Q: What does DFT-PBEsol give for F replacing O (site 5 of 5) in NaTePO5 [P-1] (1 of 20 replaced)?
A: The computed widest gap near the Fermi level is 1.997 eV and the computed gap between filled and empty levels is 0.356 eV.
Measurements on undoped NaTePO5 (P-1) find a band gap of 3.83 eV (powder, 298 K, UV-vis-NIR diffuse reflectance).

Q: What does DFT (r2SCAN) give for Nb replacing Gd in M-type gadolinium tantalate [C2/c] (1 of 4 replaced)?
A: The computed widest gap near the Fermi level is 2.908 eV and the computed gap between filled and empty levels is 0.840 eV.

Q: What does DFT-PBEsol give for scheelite calcium tungstate?
A: The computed widest gap near the Fermi level is 4.094 eV and the computed gap between filled and empty levels is 4.094 eV.

Q: What does DFT (r2SCAN) give for HgZnTe2 (mercury zinc telluride) [Pna21]?
A: The computed widest gap near the Fermi level is 0.596 eV and the computed gap between filled and empty levels is 0.596 eV.